Calculations on Mg2Tb2Ca (space group I4/mmm, #139) with DFT-PBE yield a bulk modulus of 33 GPa.
Calculations on CoAs2O6 (space group P-31m, #162) with r²SCAN+U yield a largest atomic moment of 2.68 μB, a magnetisation of 0.00 T and a lead of parallel spins over the best other order of -5 meV per magnetic atom. In experiments on it, the ordered moment is 2.66 μB (for Co, low-temperature neutron powder diffraction).
Calculations on PdPt2B2 (space group P63/mmc) with DFT-r2SCAN yield a net moment of 0.00 μB/atom.
With DFT-PBE, we obtain for ZnGdCsSe3 (space group Cmcm, #63) an energy of formation of -1.44 eV/atom.
With DFT-r2SCAN, we obtain for Co9P (space group R32, #155) a volume of 10.8 Å³/atom.
With r²SCAN+U, we obtain for FeMnBa2O6 (space group C2, #5) a net moment of 0.00 μB/atom.
Calculations on SnEu (space group Cmcm, #63) with DFT-r2SCAN yield a bulk modulus of 40 GPa.
Calculations on Be2ThGe2 (space group I4/mmm, #139) with DFT-r2SCAN yield a net moment of 0.00 μB/atom.
With DFT-r2SCAN, we obtain for ZnCo4GdSi3 (space group P4/mmm, #123) a volume of 12.9 Å³/atom.
Calculations on WRuN2 (space group R3m, #160) with rev-vdW-DF2 yield a volume of 10.2 Å³/atom.
Calculations on YAsS (space group P4/nmm, #129) with DFT-PBE yield a net moment of 0.00 μB/atom.
Calculations on VCsI3 (space group P63/mmc, #194) with r²SCAN+U+rVV10 yield a volume of 38.5 Å³/atom. Experiment gives it a volume of 38.72 Å³/atom (diffraction).
Calculations on BiRhLu (space group P-62m, #189) with DFT-r2SCAN yield a net moment of 0.00 μB/atom.
Calculations on Mg2SCl2 (space group P-3m1, #164) with r²SCAN+rVV10 yield a density of 2.48 g/cm³, an energy above competing phases of 3 meV/atom and a cohesive energy of 3.88 eV/atom.
Calculations on Hf3Ge2B4 (space group P-3m1) with DFT-PBE yield a bulk modulus of 159 GPa.
Calculations on Ca2NiFeO4 (space group I4/mmm) with DFT-r2SCAN yield an energy of formation of -2.23 eV/atom.
With r²SCAN+rVV10, we obtain for PbNaSbTe3 (space group Cc, #9) a calculated band gap of 0.49 eV.
With DFT-r2SCAN, we obtain for SnTlNi3S2 (space group R-3m, #166) a volume of 16.9 Å³/atom.
With r²SCAN+rVV10, we obtain for Ca3Co2O5Br2 (space group I4/mmm) a largest atomic moment of 2.47 μB, a magnetisation of 0.00 T and a lead of parallel spins over the best other order of -60 meV per magnetic atom.
With r²SCAN+rVV10, we obtain for VSe2I2 (space group C2/m) a largest atomic moment of 1.30 μB, a magnetisation of 0.00 T and a lead of parallel spins over the best other order of -46 meV per magnetic atom.
Calculations on KBe2BO3F2 (space group R32, #155) with DFT-r2SCAN yield a calculated band gap of 6.95 eV. When it is measured, the optical gap is 8.43 eV (UV absorption edge).
Calculations on Pa2GeAsTe2 (space group P42/mmc, #131) with DFT-r2SCAN yield a volume of 25.4 Å³/atom.
With DFT-PBE, we obtain for PtK2Te2 (space group Immm, #71) a density of 5.21 g/cm³ and a cohesive energy of 3.24 eV/atom.
With r²SCAN+U, we obtain for PtMnSr2O6 (space group Fm-3m, #225) a volume of 11.9 Å³/atom.
With r²SCAN+rVV10, we obtain for CdSnSeBr2 (space group Pnma) a volume of 28.6 Å³/atom.
With DFT-PBE, we obtain for ScCo2Ge (space group Fm-3m) an energy of formation of -0.45 eV/atom.
Calculations on BiDyBa2O6 (space group Fm-3m, #225) with DFT-PBE yield a density of 7.53 g/cm³ and an energy above competing phases of 12 meV/atom.
With r²SCAN0, we obtain for cubic CaRbF3 a calculated band gap of 9.99 eV. Measurements on it find a band gap of 10.8 eV (perovskite, impurity luminescence excitation spectrum).
Calculations on FeP2O6 (space group C2/c, #15) with r²SCAN+U yield a density of 3.24 g/cm³ and an energy above competing phases of -38 meV/atom.
With DFT-PBEsol, we obtain for CuYBaTe3 (space group Cmcm, #63) an energy of formation of -1.26 eV/atom.
With DFT-r2SCAN, we obtain for SnNbMn2 (space group Fm-3m, #225) a largest atomic moment of 3.50 μB, a magnetisation of 0.96 T, a size of the spin polarisation at Fermi level of 34 % and a lead of parallel spins over the best other order of 116.2 meV per magnetic atom.
Calculations on VSnCa2O6 (space group P21/c, #14) (double counting: following, kelvin: 600) with PBEsol+DMFT at 600 K, paramagnetic yield a gap of the paramagnet by DMFT of 0.5 eV, a paramagnet's largest lasting local moment along one axis by DMFT of 1.0 μB and a largest instantaneous local moment along one axis by DMFT of 1.53 μB.